First-principles data

When monoclinic Ag2CO3 is calculated with GLLB-SC, the electron effective mass is 0.70 mₑ.
When SnGe4Si7 (No. 8) is calculated with PBE, the E_form is 0.06 eV per atom.
When a sheet of WNbS3Se is calculated with rev-vdW-DF2, the electronic DOS in a window of about ±0.2 eV centered on the Fermi energy is 0.551 states/eV per atom.
When ordered Hf0.5Zr0.5O2 (No. 65) (+1.6% [001] uniaxial strain, lateral dimensions fixed) is calculated with PBEsol, the lowest zone-centre optic mode frequency (negative when imaginary) is 105.2 cm-1, the mean clamped-ion dielectric constant is 4.960 and the polarization-averaged long-wavelength refractive index is 2.227.
When cubic KTaO3 is calculated with BLYP (remark: doubtful), the hole effective mass mh* harmonically averaged over directions is 1.510 mₑ.
When RuCuGa4 (No. 47) is calculated with MACE-MPA-0 (machine-learned potential), the compression modulus is 92 GPa.
When Mg2ZnO3 (No. 12) (-3% (001) biaxial strain, out-of-plane dimension fixed) is calculated with SevenNet-0 (machine-learned potential), the E(ε) − E(0) is 21.35 meV/atom and the average in-plane normal stress (+ tensile, − compressive) is -12.66 GPa.
We ran PBE on CrCdSTe (P3m1) and found that its net spin moment is 0.86 μB per atom.
When In2AlSbAs2 (I-4m2) is calculated with PBE, the E_form is -0.23 eV per atom.
When ordered Si0.5Sn0.5 (No. 15) (+1% (001) biaxial strain, out-of-plane dimension fixed) is calculated with revPBE, the calculated min. direct gap is 0.321 eV.
When CeSnO4 (No. 15) is calculated with PBEsol, the mean distance between the tin site and the 6 closest atoms is 2.097 Å.
When ordered Cd0.5Zn0.5S (No. 156) (+0.5% equibiaxial strain in (0001)) is calculated with PBEsol (remark: without LO-TO splitting), the highest Γ-point phonon frequency is 333 cm-1.
We ran PBEsol on WMo (Ama2) (remark: doubtful: it includes the strain energy of another functional's geometry) and found that its E_form is 0.09 eV per atom.
We ran LDA on CoNi4Si10 (No. 166) (+2.4% (0001) biaxial strain, out-of-plane dimension fixed) and found that its electronic DOS in a window of about ±0.4 eV centered on the Fermi energy is 0.251 states/eV per atom, its E(ε) − E(0) is 17.39 meV/atom and its average in-plane normal stress (+ tensile, − compressive) is 8.708 GPa.
We ran PBEsol on Fe3TlTe3 (No. 176) (uniaxially strained by +1% along [0001]) and found that its lattice constant a is 9.159 Å, its lattice constant c is 4.188 Å, its density ρ is 8.239 g/cm^3, its average distance from each atom to its closest neighbor is 2.666 Å, its distance from thallium to the closest atom in its first coordination shell is 3.391 Å and its largest Tl–ligand distance in the first coordination shell is 3.464 Å. In the lab, unstrained Fe3TlTe3 (P63/m) shows a = 9.35, c = 4.223 Å (diffraction).
When Nb3Al5 (Pmmm) is calculated with PBEsol, the electronic DOS in a window of about ±0.2 eV centered on the Fermi energy is 0.521 states/eV per atom.